Calculated properties

1. Ti5MoIr6 (space group Pm), -0.75% biaxial strain in the (010) plane: DFT (PBEsol) longest Mo bond length in the first coordination shell 2.966 Å, out-of-plane strain normal to (010) 0.662 %
2. Heusler AlFe2Mn: r2SCAN meta-GGA (remark: not the ground state) magnetic moment 1.59 Bohr magnetons per atom [measured: saturation moment per atom 0.33 μB (spontaneous magnetisation)]